Q: What does PBEsol give for cubic Ca2O6TaZr (space group Fm-3m)?
A: The softest optical mode frequency at q = 0 (negative if unstable) is -206.4 cm^-1.

Q: What does LDA give for monoclinic PS2Y3 (space group C2/m) (C2/m ordering)?
A: The DOS within ~0.4 eV of EF is 0.371 states/eV per atom.

Q: What does HSE06 give for monoclinic Ag2AuSe2 (space group C2/m) (fixed AuAg2S2 cell)?
A: The DOS within ~0.2 eV of EF is 0.314 states/eV per atom.

Q: What does PBEsol+DMFT give for rhombohedral Ca2NiO6Pt (space group R-3)?
A: The largest paramagnetic-state d-shell local moment at long times is 0.106 Bohr magnetons and the largest unscreened (instantaneous) d-shell local moment is 1.244 Bohr magnetons.

Task: estimate the SCAN result for tetragonal ordered Hf0.75Zr0.25O2 (space group P-4m2) (remark: doubtful: it includes the strain energy of another functional's geometry).
Answer: formation energy per atom -3.87 eV/atom

Task: estimate the r2SCAN result for orthorhombic Br4HgLi2 (space group Aem2).
Answer: energy relative to the I-42m ordering 16.64 meV/atom

Task: estimate the r2SCAN result for ZnS (space group P42/mnm).
Answer: atomic volume 20.4 Å³/atom
As measured, ZnS (8-layer polytype, P63mc) has a volume of 19.71 Å³/atom (diffraction).

Task: estimate the HSE06 result for tetragonal AuGa2LaPt (space group P4/nmm).
Answer: calculated band gap 0.00 eV

Q: What does r2SCAN give for Zn2Ga3AlO8 (space group R-3m) (+3.6% shear strain between [1-100] and [0001])?
A: The average distance from each atom to its closest neighbor is 1.947 Å, the min. Ga–1NN distance is 1.971 Å and the distance from Ga to its farthest first-shell neighbor is 2.012 Å.

Task: estimate the MACE-MPA-0 (machine-learned potential) result for trigonal Ir2Pt7 (space group P-31m).
Answer: atomic volume 15.3 Å³/atom

Task: estimate the rVV10 result for triclinic C18H16N4O2 (space group P-1) (remark: doubtful).
Answer: hole eff. mass (directional harmonic avg.) 4.213 mₑ

Task: estimate the LDA result for rhombohedral BrCa4HN2 (space group R-3m).
Answer: calculated band gap 2.18 eV